Within r²SCAN, tellurium(IV) oxide in Fdd2 is found to have a volume of 15.8 Å³ per atom. Measurements on TeO2 (P41212) find a volume of 14.70 Å³/atom (diffraction).
Within GGA-PBEsol, BaMg2SeS2 in Immm (+3% uniaxial strain along [001]) is found to have a volume of 23.9 Å³ per atom.